Simulation summary

Within GGA-PBE, rhombohedral PrNi3Ga9 in No. 155 is found to have a length of lattice vector a of 7.356 Å and a lattice constant c of 27.84 Å.
Within PET-OMAD-S (machine-learned potential), rhombohedral ordered MgS0.5Se0.5 in No. 160 is found to have an average volume per atom of 24.3 Å³/atom.
Within GGA-PBEsol, orthorhombic RbLaAl2Ge2 in No. 25 is found to have a density of electronic states g(E) within roughly 0.2 eV on either side of the Fermi level of 0.465 states/eV per atom.
Within PBE+rVV10L, 4H-Ge in No. 194 ((0001) biaxial strain, ε = +2.25%) (remark: doubtful) is found to have an E_strained − E_unstrained of 10.23 meV per atom.
Within DFT-LDA, TaSiCSn in P3m1 is found to have a density of electronic states g(E) within roughly 0.4 eV on either side of the Fermi level of 0.549 states/eV per atom.
Within DFT-LDA, tetragonal Ba2ZrS4 in No. 139 ((001) biaxial strain, ε = -1%) is found to have an E_strained − E_unstrained of 2.662 meV per atom and an avg. in-plane stress (+ = tension) of -1.657 GPa.
tetragonal La2O2Te in No. 139 (lattice parameters set to Gd2O2Te values) was studied in GGA-PBEsol (remark: without LO-TO splitting), where its top zone-centre optical mode equals 479 cm^-1.
rutile GeO2 in P42/mnm (+2.25% biaxial strain in the (110) plane) was studied in GGA-PBEsol, where its theoretical smallest direct gap equals 0.585 eV. When unstrained GeO2 (rutile, P42/mnm) is measured, the band gap is 4.68 eV.
LuNi2 Laves phase (uniaxially strained by -1.6% along [001]) was studied in PET-OMAD-S (machine-learned potential), where its average volume per atom equals 14.1 Å³/atom. When unstrained LuNi2 (Fd-3m) is measured, the volume is 14.69 Å³/atom (diffraction).
Within HSE03, a 2D slab of ordered GaTeCl0.5I0.5 (+3% equibiaxial in-plane strain) (remark: doubtful) is found to have an ionization energy of 6.73 eV.
rock-salt ScN in No. 225 ((001) biaxial strain, ε = +2.4%) was studied in revPBE, where its density of electronic states g(E) within roughly 0.2 eV on either side of the Fermi level equals 0.014 states/eV per atom, its E_strained − E_unstrained equals 15.04 meV per atom and its avg. in-plane stress (+ = tension) equals 8.458 GPa.
Within WC, lime (CaO) ((001) plane strained biaxially by +3%, remaining dimensions unchanged) is found to have a theoretical smallest direct gap of 3.932 eV. As measured, unstrained CaO (NaCl type, Fm-3m) has a smallest direct gap of 6.88 eV (single crystal, 2 K, direct gap at X point).